Simulation summary

RaB2O4 [Pbcn]
functional: r²SCAN+rVV10
cell volume per atom: 14.8 A^3/atom

N₄Zr₃ [I4/mmm]
functional: r²SCAN
cell volume per atom: 13.1 A^3/atom
observed: N4Zr3 (I-43d): volume = 10.94 Å³/atom (diffraction)

Lu₂O₂Te [Pnma]
functional: r²SCAN
cell volume per atom: 18.6 A^3/atom

AlO₆SbTi [P4₂nm]
functional: r²SCAN
cell volume per atom: 10.3 A^3/atom

Cd₃O₉PbSi₂ [P2₁/c]
functional: r²SCAN
cell volume per atom: 12.9 A^3/atom

RbNb4O10 [P-1]
functional: r²SCAN
cell volume per atom: 17.1 A^3/atom

B₂O₆V₃ [Pnnm]
functional: r²SCAN+U
cell volume per atom: 9.9 A^3/atom

Al₃CaO₇Sc [P2₁/c]
functional: HSE06
cell volume per atom: 13.5 A^3/atom